LDA run on SnZrSi2SO7 in Cm finished: hole mass (harmonic mean over directions) = 1.221 m_e, energy of mixing from Zr2Si2SO7 and Sn2Si2SO7 in the Cm structure = -31.79 meV/atom
RPBE run on CuCa2O2Br2 in I4/mmm, two-dimensional crystal, 3-layer slab finished: work function = 5.40 eV
PBEsol run on WMo5 in P2/m, Ta substituting for W, 16.7% Ta finished: density of states within about 0.4 eV of the Fermi level = 0.602 states/eV per atom
PBE run on ZnCdSSe(11-20) slab in P3m1, 4.0-Å-thick slab finished: calculated smallest direct gap = 2.581 eV [expt.: Cd0.5Zn0.5S0.5Se0.5 (wurtzite, P63mc): band gap = 2.43 eV (film, 300 K, optical transmission)]
PBE run on GaInCdSe4 in I-4 finished: calculated widest gap near the Fermi level = 1.118 eV, calculated gap between filled and empty levels = 1.118 eV
PW91 run on SnSiO4 in Pc, N substituting for O (site 3 of 4), 12.5% N finished: net spin moment of the cell = 1 μB, largest spin moment on one atom = 0.311 μB
PBEsol run on B2 AgSc in Pm-3m, neutral v_Ag defect, supercell size: 32 atoms finished: density of states within about 0.4 eV of the Fermi level = 1.002 states/eV per atom
r2SCAN run on CrF3(10-10) slab in R-3c, 5.7-Å-thick slab (remark: doubtful: it includes the strain energy of another functional's geometry) finished: surface energy = 1.39 J/m2